| Compound | Symmetry | Case | Functional | Remark | Result | experiment |
|---|---|---|---|---|---|---|
| AgCdAlSe$_3$ | Cm | - | r²SCAN | - | m$_e$* 0.13 m_e | - |
| ReTiB$_2$ | Amm2 | - | PET-OMat-S (machine-learned potential) | without LO-TO splitting | highest optical phonon frequency at Γ 684 1/cm | - |
| AgAuIn$_2$Se$_4$ | I-4 | - | HSE | - | formation energy -0.47 eV/atom | - |
| TaAsO5 | P4/nmm | -1.2% uniaxial strain along [110] | PET-OMAD-S (machine-learned potential) | - | V/N 12.9 Å³ per atom | - |
| BaPd2Al | P63/mmc | - | SevenNet-l3i5 (machine-learned potential) | - | elastic constant C$_{44}$ 11.21 GPa; isotropic Poisson ratio (VRH) 0.376; aggregate compressional wave velocity V$_P$ 3.507 km/s; v$_t$ (polycrystal) 1.566 km/s; Debye temperature from elastic constants 181.2 K | - |
| Ca$_3$YLu$_2$Ni$_6$ | Cmmm | - | GGA-PBEsol | - | D(E) averaged from about 0.4 eV below to about 0.4 eV above E$_F$ 0.583 states/eV per atom | - |
| AlB$_2$PAs$_2$ | Imm2 | uniaxially strained by +1.2% along [010] | HSE | - | V/N 15.8 Å³ per atom | - |
| CaLiAuAl | Cmc2$_1$ | lattice fixed to that of CaMgAuAl | HSEsol | - | calculated E$_g$ 0.00 eV | - |
| CdAlSiN3 | P21 | +3% biaxial strain in the (100) plane, other dimensions held | GGA-PBEsol | without LO-TO splitting | highest optical phonon frequency at Γ 830 1/cm | - |
| VWO$_5$ | P4/n | - | HSE06+D3(BJ) | - | polycrystalline shear modulus in the Voigt-Reuss-Hill approximation 33.60 GPa; Hill-averaged Young's modulus 73.35 GPa; elastic constant C$_{11}$ 119.4 GPa; elastic constant C$_{12}$ -16.43 GPa; elastic constant C$_{13}$ 14.36 GPa; elastic constant C$_{33}$ 33.26 GPa | - |
| RbC2N2Br | C2/m | -2.25% biaxial strain in the (001) plane | GGA-PBEsol | - | V/N 27.6 Å³ per atom | - |
| Au$_4$Zn$_2$Al | I4/mmm | - | HSE | doubtful: it includes the strain energy of another functional's geometry | formation energy -0.23 eV/atom | - |
| CaPt$_2$B$_2$C | I4/mmm | - | PET-OMat-S (machine-learned potential) | - | wavenumber of the lowest-lying optical phonon at the Brillouin zone centre (negative if imaginary) 88.75 1/cm | - |
| BaSr$_3$SbBr$_5$ | Imm2 | under biaxial strain of -1.6% in the (010) plane | r²SCAN | - | V/N 36.9 Å³ per atom | - |
| Ti$_3$InC$_2$ | P6$_3$/mmc | - | PET-MAD-S 1.6 (machine-learned potential) | - | formation energy -0.93 eV/atom | - |
| Pd$_3$FeZn$_2$ | P4/mmm | - | GGA-PBEsol | - | wavenumber of the lowest-lying optical phonon at the Brillouin zone centre (negative if imaginary) 87.57 1/cm | - |
| Ba$_2$CuAgCd$_2$S$_5$ | Cm | under biaxial strain of +1.5% in the (001) plane | r2SCANh+SOC | - | calculated E$_g$ 1.92 eV | - |
| ordered VNbMo$_{0.5}$W$_{0.5}$P$_3$ | R3 | - | MACE-MPA-0 (machine-learned potential) | - | Debye temperature from elastic constants 588.9 K | - |
| W$_4$Ag | I4/m | - | EAM (force field) | - | bulk elastic modulus 254 GPa | - |
| KAuSe2 | P4/mbm | -1% biaxial strain in the (100) plane | HSE | - | wavenumber of the lowest-lying optical phonon at the Brillouin zone centre (negative if imaginary) 16.41 1/cm | - |
| YGa | Cmcm | - | PET-OMAD-S (machine-learned potential) | - | formation energy -0.70 eV/atom | formation enthalpy -140 kJ/mol (powder, high-temperature direct synthesis calorimetry) |
| VNb$_2$C$_2$ | Immm | - | r²SCAN | - | wavenumber of the lowest-lying optical phonon at the Brillouin zone centre (negative if imaginary) 193.0 1/cm | - |
| MgTiPd$_2$ | Fm-3m | lattice fixed to that of MgHfPd$_2$ | BEEF-vdW | without LO-TO splitting | highest optical phonon frequency at Γ 238 1/cm | - |
| SrCuTeF | P4/nmm | uniaxially strained by +1.2% along [100] | r²SCAN | - | static relative permittivity 12.7 | - |